HfAl2MgO6 in R3 was studied in HSE06+BSE, where its Eb^exc of the direct-exciton ground state equals 0.828 eV, its energy of the first bright exciton equals 6.251 eV and its refractive index at λ = 589 nm from the Bethe–Salpeter equation equals 1.945.

Within DFT (PBEsol), BiAgSiSe4 in C2 (atomic ordering with C2 symmetry) is found to have a formation energy per atom of -0.2 eV atom⁻¹.

Mg2GeSe4 in Fd-3m was studied in r2SCAN meta-GGA, where its formation energy per atom equals -0.9 eV atom⁻¹.

V2NbTaO6 in R3 was studied in DFT (PBEsol), where its mean atomic volume equals 11 Å^3/atom.

Ga2Ni4ZrHf3Sb2 in C2 (ε_[001] = +1.2%, uniaxial) was studied in r2SCAN meta-GGA, where its mean atomic volume equals 18 Å^3/atom.

HfZr3S3Se5 in Cm (at 4 GPa) was studied in HSE06+D3(BJ), where its calculated energy gap equals 0.7 eV.

Within HSEsol, Cu3Ir2Ni in Pmmm is found to have a mean atomic volume of 12 Å^3/atom.

Within HSE06 hybrid DFT, Cu3TeSe3Br in R3m is found to have a calculated direct band gap of 1.599 eV.

Al3Sr3Si2SbO14 in P321 was studied in RS-DDH, where its calculated energy gap equals 7.4 eV.

Within PET-OMAD-S (machine-learned potential), TiTaSi3C5 in Cm (ε_[001] = -2%, uniaxial) is found to have a mean atomic volume of 12 Å^3/atom.

Mn2Pt3Co4 in C2/m (-3.6% equibiaxial strain in (001), other strain components zero) was studied in r2SCAN meta-GGA (remark: doubtful), where its strain energy equals 45.01 meV per atom and its mean biaxial stress (tension positive) equals -16.09 GPa.

Sc2GeCl2 in R-3m (on the lattice of Y2GeCl2) was studied in rev-vdW-DF2, where its calculated direct band gap equals 0.940 eV.

2H-TaTe2 in P63/mmc was studied in RPA@r²SCAN, where its formation energy per atom equals -0.4 eV atom⁻¹.

Within OFR2, SnNi5P in P4/mmm is found to have a formation energy per atom of -0.4 eV atom⁻¹.

Within HSE06 hybrid DFT, SnPbMg2Se2Te2 in P3m1 (-3% biaxial strain in the (0001) plane) is found to have a lattice strain perpendicular to the (0001) planes of 1.811 %.

Within PBEsol+SOC, Ru2Mo3Nb4 in P-3m1 is found to have an electronic density of states near the Fermi level (within about 0.2 eV) of 0.651 states/eV per atom.

HfZr3Sb2As2 in P-6m2 was studied in SevenNet-0 (machine-learned potential), where its mean atomic volume equals 22 Å^3/atom.

BeHg2STe2 in I-4m2 was studied in DFT (PBEsol), where its Voigt–Reuss–Hill shear modulus equals 19.68 GPa, its isotropic Young's modulus in the Voigt–Reuss–Hill (VRH) scheme equals 52.51 GPa, its elastic tensor component C11 equals 82.22 GPa, its elastic tensor component C12 equals 29.44 GPa, its elastic tensor component C13 equals 44.61 GPa and its elastic tensor component C33 equals 73.98 GPa.

Within DFT-LDA, InRh2Ti2 in P4/mbm is found to have an electronic density of states near the Fermi level (within about 0.2 eV) of 0.777 states/eV per atom.

Within evGW@r²SCAN, SiO2 in P6222 is found to have a calculated direct band gap of 9.963 eV. When SiO2 (P42/mnm) is measured, the optical gap is 8.75 eV (single crystal, 290 K, optical absorption threshold).

Within r2SCAN meta-GGA, Al3Cu2Pt3Ag in Pmm2 is found to have a calculated energy gap of 0.0 eV.

Within PET-OMAD-S (machine-learned potential), Ga5AlP5As in P3m1 is found to have a formation energy per atom of -0.4 eV atom⁻¹.

Within OFR2, RuMo3V4 in P4/mmm is found to have a formation energy per atom of -0.2 eV atom⁻¹.

Within r2SCAN meta-GGA, FeAcKH6 in P3m1 is found to have a lowest zone-center optical phonon frequency (negative if imaginary) of 124.5 cm-1.